Calculated properties

When ordered InAs$_{0.75}$Sb$_{0.25}$ (space group Cm, #8) (+0.8% uniaxial strain along [100]) is calculated with PET-OMAD-S+D3(BJ) (machine-learned potential), the volume is 28.9 Å³ per atom.
We ran PBEsol on CuBiS$_2$ (space group P3m1, #156) and found that its density of states within about 0.2 eV of the Fermi level is 0.523 states/eV per atom and its mean Fermi velocity is 3.518 10⁵ m/s.
We ran PET-OMAD-S (machine-learned potential) on Ga2AlBN4 (space group P3m1) and found that its volume is 9.8 Å³ per atom.
When NbRu$_2$Al (space group P4/mmm, #123) is calculated with PET-OMAD-S (machine-learned potential), the lowest optical phonon at the zone centre (negative if imaginary) is 161.6 cm⁻¹.
When InGaS$_3$ (space group R3c, #161) (+1.5% biaxial strain in the (0001) plane) is calculated with r2SCAN, the volume is 20.6 Å³ per atom.
When LaScAl$_2$O$_6$ (space group R3, #146) is calculated with MACE-MPA-0+D3(BJ) (machine-learned potential) (remark: without LO-TO splitting), the highest zone-center phonon frequency is 739 cm⁻¹.
When InGaScAlO$_6$ (space group R3, #146) (-0.5% uniaxial strain along [0001]) is calculated with CHGNet 0.3.0 (machine-learned potential), the volume is 10.9 Å³ per atom.
We ran MACE-MPA-0 (machine-learned potential) on AuAgHg$_2$ (space group Pmm2, #25) (remark: without LO-TO splitting) and found that its highest zone-center phonon frequency is 108 cm⁻¹.
When CoAg2Cu (space group Pmm2) (-3% biaxial strain in the (001) plane) is calculated with PET-OMat-S (machine-learned potential), the volume is 14.5 Å³ per atom.
We ran PET-OMat-S (machine-learned potential) on PtNi3GeSi3 (space group Pm) (+4.5% shear strain between [010] and [100]) and found that its energy relative to the unstrained cell is 7.590 meV/atom and its shear stress is 4.067 GPa.
We ran PBEsol on Cu3Pd3Sb2 (space group I-4m2) and found that its density is 10.37 g/cm³, its mean distance to the nearest neighbour is 2.683 Å, its lattice constant a is 3.954 Å, its lattice constant c is 15.43 Å and its mean distance from the Cu site to its 12 nearest neighbours is 2.765 Å.
We ran LAK on ordered In$_{0.5}$Ga$_{0.5}$N (space group F-43m, #216) and found that its calculated band gap is 0.78 eV. As measured, In0.5Ga0.5N (alloy, wurtzite, P63mc) has a band gap of 1.75 eV (film, 295 K, optical absorption).
When TiO$_2$ (space group Pnma, #62) (+1.5% shear strain between [100] and [001]) is calculated with PET-OMat-S (machine-learned potential), the lowest optical phonon at the zone centre (negative if imaginary) is 24.30 cm⁻¹.
We ran PBE on MnS (space group I-4m2, #119) (-2.25% biaxial strain in the (001) plane, other dimensions held) and found that its net magnetic moment is 0.00 μB per atom.
When Al$_4$Te$_2$SeS (space group P3m1, #156) (+1.5% biaxial strain in the (0001) plane) is calculated with CHGNet 0.3.0+D3(BJ) (machine-learned potential), the volume is 25.7 Å³ per atom.
When ordered W$_{0.5}$Mo$_{0.5}$Se$_2$ (space group P-3m1, #164) (-1% uniaxial strain along [11-20]) is calculated with PBE+D3(BJ), the energy relative to the unstrained cell is 1.215 meV/atom and the uniaxial stress, positive in tension is -1.919 GPa.
We ran PET-OMat-S (machine-learned potential) on ZrVN$_2$ (space group R-3m, #166) and found that its formation energy is -1.35 eV per atom.
When a freestanding sheet of SnPtSe$_4$ is calculated with LDA, the ionization potential is 5.63 eV.
When ordered Sn$_{0.25}$Si$_{0.75}$O$_2$ (space group C2, #5) is calculated with SevenNet-0 (machine-learned potential), the lowest optical phonon at the zone centre (negative if imaginary) is 67.18 cm⁻¹.
When Sr2CrO4 (space group Fmmm) is calculated with PBEsol (remark: not the ground state; doubtful: it relaxed to a cell whose proportions differ from the given one's by over 8%), the formation energy is -2.64 eV per atom.
When Ba$_2$SrZr$_3$O$_9$ (space group P4/mmm, #123) is calculated with rigid-ion Morse (force field), the elastic constant C44 is 77.76 GPa, the Poisson's ratio (Hill average) is 0.262, the longitudinal speed of sound in a polycrystal is 7.337 km/s, the transverse speed of sound in a polycrystal is 4.169 km/s and the elastic Debye temperature is 564.0 K.
When Ag3Cu3Sn2 (space group Pm) is calculated with PBE, the lattice constant a is 5.085 Å, the lattice constant b is 4.616 Å, the lattice constant c is 5.827 Å, the density is 9.128 g/cm³, the mean distance to the nearest neighbour is 2.789 Å and the β of the conventional cell is 91.15 °.
We ran r2SCAN on SrPbTi$_2$O$_6$ (space group P4/mmm, #123) (+2.4% biaxial strain in the (001) plane, other dimensions held) and found that its energy relative to the unstrained cell is 18.21 meV/atom and its mean in-plane stress, positive in tension is 9.444 GPa.
When Sn$_2$GeSiO$_8$ (space group C2/m, #12) is calculated with SevenNet-0 (machine-learned potential), the volume is 10.7 Å³ per atom.
When W4NS (space group I-4m2) is calculated with LAK, the calculated band gap is 0.00 eV.
When Hf2RuNiSi2 (space group R-3m) (at 3 GPa) is calculated with PET-OMat-S (machine-learned potential), the volume is 17.0 Å³ per atom.
We ran PBEsol on Mo$_3$TiS$_8$ (space group P-6m2, #187) and found that its density of states within about 0.4 eV of the Fermi level is 0.143 states/eV per atom.
We ran PBEsol on YIr5 (space group P6/mmm) and found that its formation energy is -0.22 eV per atom.
We ran PBE0@PBE on a freestanding sheet of MoS$_2$ and found that its calculated band gap is 2.98 eV.
We ran r2SCAN on MgB2CrO6 (space group R-3) and found that its net magnetic moment is 0.20 μB per atom.
When Cu9InSnSb (space group P4mm) is calculated with MACE-MPA-0 (machine-learned potential), the formation energy is 0.05 eV per atom.
When Ge$_2$BiSb$_3$Te$_8$ (space group Pm, #6) is calculated with r2SCAN, the lattice constant a is 7.375 Å, the lattice constant b is 4.299 Å, the lattice constant c is 14.25 Å, the density is 6.515 g/cm³, the mean distance to the nearest neighbour is 2.881 Å and the β of the conventional cell is 101.0 °.